Calculated properties

[HSE06] FeIr4In3 [No. 123], biaxially strained by +1.2% in the (001) plane: DOS within ~0.2 eV of E_F = 0.280 states/eV per atom, spin polarization near E_F = -24.46 %, highest spin moment of any atom = 3.761 μB
[SG4] ordered LiAlSe0.5S1.5 [No. 38], P1 configuration, 50% heteroatomic pairs (remark: doubtful: it includes the strain energy of another functional's geometry): ΔH_f = -1.02 eV/atom
[LDA] Pd4Cu3Ge [No. 139]: DOS within ~0.2 eV of E_F = 0.327 states/eV per atom
[PET-OMat-S (machine-learned potential)] Rh2CuAl4 [No. 139]: ΔH_f = -0.41 eV/atom
[HSE06+BSE] BaCa3S4 [Cmmm]: BSE refractive index at 589 nm = 2.416
[HSE06] Ru4CoAu4 [No. 139]: computed band gap E_g = 0.00 eV
[DD-r2SCANH] kyanite (Al2SiO5) [No. 2], +2% (001) biaxial strain, out-of-plane dimension fixed (remark: doubtful: a label or description may not fit the structure that was computed): computed band gap E_g = 9.29 eV [experimental value: unstrained Al2SiO5 (kyanite, P-1): band gap 9.4 eV (300 K, normal-incidence specular reflectance)]
[SevenNet-0+D3(BJ) (machine-learned potential)] C5H8N4O4 [Cc], at 6 GPa (remark: doubtful: it relaxed to a cell whose proportions differ from the given one's by over 8%): volume per atom = 7.6 A^3/atom [experimental value: C5H8N4O4 (Cc) at ambient pressure: volume 9.37 Å³/atom (100 K, diffraction)]
[GAM] ordered Al0.25In0.75Br3 [No. 5], biaxially strained by +0.8% in the (100) plane: computed direct band gap = 2.761 eV
[HSE06] LiNi2 [Imma]: ΔH_f = -0.01 eV/atom
[r²SCAN] SnCo2SeS2 [No. 12]: volume per atom = 16.8 A^3/atom
[PBEsol] Lu4ScGa5 [No. 123]: ΔH_f = -0.58 eV/atom